Calculated properties

Formula  Symmetry  System  Functional  Calculated band gap [eV]  observed
Ga₅N₂PAs₂  R3m  -1.6% biaxial strain in the (0001) plane  DFT-r2SCAN  0.0  -
cubic ZrO2  Fm-3m  -  DFT-HSE06  5.0  band gap 5.8 eV (cubic fluorite, indirect)
Zr₂Pt₂Se₅Te₃  P3m1  +2.4% biaxial strain in the (0001) plane  TASK  0.0  -
barium tin oxide  R3̄  at 10 GPa  DFT-PBEsol  3.0  BaSnO3 (Pm-3m) at ambient pressure: band gap 3.15 eV (powder, diffuse reflectance)
PtSi4  Ccce  at 2.5 GPa  v2-sregTM  0.0  -
Ta₂Se₅  Pmmn  -  HSE06+D3(BJ)  1.1  -
β-CuCNS  R3m  -2% biaxial strain in the (10-10) plane  DFT-r2SCAN  2.4  unstrained CuCNS (beta, hexagonal (rhombohedral), R3m): band gap 3.6 eV (powder, UV-visible absorption)
Mn₂MoN  R3m  -1% biaxial strain in the (11-20) plane  DFT-HSE06  0.0  -